NbW₃C₄ (Cmm2, #35) / DFT-PBEsol / lowest optical phonon at the zone centre (negative if imaginary): 166.6 cm⁻¹ / electron-phonon coupling constant λ: 0.395 / electrons' mean free path at 300 K: 8.839 nm
ZnPt₂Hf (P4/mmm, #123) / PET-MAD-S 1.6 (machine-learned potential) / shear modulus (Hill average): 56.98 GPa / Young's modulus (Hill average): 154.8 GPa / elastic constant C11: 245.0 GPa / elastic constant C12: 128.6 GPa / elastic constant C13: 158.8 GPa / elastic constant C33: 266.7 GPa
Hg₂ZnTe₃ (I-4m2, #119) / DFT-PBEsol (remark: doubtful: two programs disagree under PBEsol) / lattice thermal conductivity along the c axis at 300 K: 1.181 W/(m K)
In₄SrBaO₈ (Pm, #6) / MACE-MPA-0 (machine-learned potential) / transverse speed of sound in a polycrystal: 2.529 km/s / elastic Debye temperature: 335.9 K
InPd₂Pt₂ (Immm, #71) / PET-OMat-S (machine-learned potential) / formation energy: -0.25 eV per atom
Pd4Au (Immm), +1.5% biaxial strain in the (010) plane / DFT-r2SCAN / lattice constant a: 2.849 Å / lattice constant b: 3.818 Å / lattice constant c: 14.24 Å / density: 13.35 g/cm³ / mean distance to the nearest neighbour: 2.767 Å / shortest distance from Pd to its first shell of neighbours: 2.755 Å
rock-salt TiC (Fm-3m), +0.75% uniaxial strain along [001] / AM05 / resistivity times mean free path, ρλ (in the basal plane): 23.95 10⁻¹⁶ Ω m² / resistivity times mean free path, ρλ (along c): 23.68 10⁻¹⁶ Ω m² / energy relative to the unstrained cell: 0.802 meV/atom / uniaxial stress, positive in tension: 3.600 GPa
Bi₂Al₂Ca (R-3m, #166) / DFT-PBEsol / formation energy: -0.22 eV per atom
BiCdP (C2, #5), on the lattice of CdSbP / optB88-vdW / density of states within about 0.2 eV of the Fermi level: 0.058 states/eV per atom
NaLiS2 (P-6m2) / DFT-PBEsol (remark: doubtful: the gap is so narrow that the bands may be inverted) / mean electron effective mass: 0.26 electron masses
W₄La₂SiGe₃C₂ (I4mm, #107), +1.6% uniaxial strain along [110] / PET-MAD-S 1.6 (machine-learned potential) / energy relative to the unstrained cell: 4.437 meV/atom / uniaxial stress, positive in tension: 5.274 GPa
Cd₄S₂SeTe (R3m, #160) / PET-MAD-S 1.6 (machine-learned potential) / elastic constant C44: 14.06 GPa / Poisson's ratio (Hill average): 0.355 / longitudinal speed of sound in a polycrystal: 3.659 km/s / transverse speed of sound in a polycrystal: 1.733 km/s / elastic Debye temperature: 190.2 K
LaTi2Ir2 (I4/mmm) / DFT-PBEsol / elastic constant C33: 194.0 GPa / elastic constant C44: 28.16 GPa / Drude plasma energy (mean over directions): 3.465 eV / Drude plasma energy (in the basal plane): 3.735 eV / Drude plasma energy (along c): 2.848 eV / resistivity times mean free path, ρλ (mean over directions): 13.72 10⁻¹⁶ Ω m²
Pb₃MgSeTe₃ (R3m, #160) / vdW-DF-C09 / formation energy: -0.37 eV per atom
PbSnSeS (Pmm2), +1% biaxial strain in the (100) plane / DFT-PBEsol (remark: without LO-TO splitting) / highest zone-center phonon frequency: 200 cm⁻¹
SnPb2SiO8 (Immm) / DSH / theoretical band gap: 2.34 eV
NbScSr₂O₆ (C2/m, #12) / vdW-DF-cx / theoretical band gap: 2.96 eV
CuH₄WNS₄ (I-4, #82) / r2SCAN+D3(BJ) / formation energy: -0.54 eV per atom
SiO₂ (silicon dioxide) (Ama2, #40) / DFT-HSE06 / theoretical smallest direct gap: 7.471 eV [lab value: SiO2 (P42/mnm): optical gap 8.75 eV (single crystal, 290 K, optical absorption threshold)]
ScAl2N3 (Imm2) / vdW-DF-C09 / volume: 11.8 Å³ per atom
Ge₄SeTe₃ (P4/mmm, #123) / PET-OMAD-S (machine-learned potential) / volume: 24.7 Å³ per atom
CsRbHOF (Cm) / DFT-PBEsol / formation energy: -1.82 eV per atom
Ti2Se3 (R-3c) / DFT-PBEsol / volume: 19.8 Å³ per atom
GeSi₃ (Cmcm, #63), -2.25% biaxial strain in the (001) plane, other dimensions held / GW (G0W0@HSE06) / theoretical smallest direct gap: 0.963 eV